r2SCAN predicts that CuIn5Se8 (F-43m) has a N(E) within ~0.4 eV of E$_{F}$ of 0.269 states/eV per atom.
PET-MAD-S 1.6 (machine-learned potential) predicts that CsTlBrF2 (Imm2) (remark: without LO-TO splitting) has a highest phonon wavenumber at q = 0 (without LO–TO splitting) of 381 1/cm.
PBE predicts that AuCuSn$_{2}$ (Pnnm) (under biaxial strain of -1.5% in the (100) plane) has a cell parameter a of 5.392 Å, a lattice parameter b of 7.300 Å, a c-axis lattice parameter of 4.323 Å, a theoretical density of 9.717 g/cm³, an average nearest-neighbor distance ⟨d$_{NN}$⟩ of 2.723 Å and a minimum distance from Au to its nearest neighbors of 2.696 Å.
GFN1-xTB (tight binding) gives S$_{2}$W (R-3m) a V/N of 16.4 A^3/atom. In the lab, S2W (R3m) shows a volume of 17.74 Å³/atom (diffraction).
PBEsol predicts that CaHf$_{2}$O$_{6}$Pb (P4/mmm) (remark: doubtful) has a hole effective mass (harmonic mean over directions) of 1.824 m_0.
PBE predicts that Se$_{4}$Y$_{2}$Zn spinel has a V/N of 27.4 A^3/atom.
PBEsol gives AsBInP (R3m) (remark: without LO-TO splitting) a highest phonon wavenumber at q = 0 (without LO–TO splitting) of 707 1/cm.
PBEsol predicts that ordered CuIn$_{0.5}$Al$_{0.5}$O$_{2}$ (P-6m2) (-1% uniaxial strain parallel to [0001]) has a V/N of 11.7 A^3/atom.
rigid-ion Morse (force field) predicts that tetragonal GeO$_{2}$ (under biaxial strain of +0.75% in the (110) plane) has a lowest zone-center optical phonon frequency (negative if imaginary) of 211.0 1/cm.
PET-MAD-S 1.6 (machine-learned potential) predicts that AlN$_{2}$Ti (P-4m2) has a V/N of 11.3 A^3/atom.
SevenNet-l3i5 (machine-learned potential) predicts that Al$_{7}$Co$_{4}$Rh (Pmmm) (remark: without LO-TO splitting) has a highest phonon wavenumber at q = 0 (without LO–TO splitting) of 424 1/cm.
LDA predicts that Al$_{3}$As$_{2}$Sb (P3m1) has a hole effective mass (harmonic mean over directions) of 0.207 m_0.
AM05 predicts that MgZnPI (P3m1) (+0.8% biaxial strain in the (0001) plane) has an energy relative to the unstrained structure of 1.105 meV/atom and a ⟨σ$_{∥}$⟩ (tension positive) of 0.764 GPa.
SevenNet-0 (machine-learned potential) predicts that ordered InP$_{0.2}$As$_{0.4}$Sb$_{0.4}$ (R3m) (2 GPa) has a V/N of 30.2 A^3/atom.
PBEsol gives ISbZn$_{2}$ (P-6m2) (0.5 GPa) a density of states at the Fermi level of 0.312 states/eV per atom and an average v$_{F}$ of 7.074 10⁵ m/s.
PBEsol gives B2 CoFe (Pm-3m) a V/N of 11.0 A^3/atom. Experimentally, it has a volume of 11.66 Å³/atom (diffraction).